We ran HSE on zinc-blende AlP [F-43m] and found that its calculated band gap is 2.36 eV. In the lab, AlP (F-43m) shows a band gap of 2.45 eV (300 K, indirect absorption edge).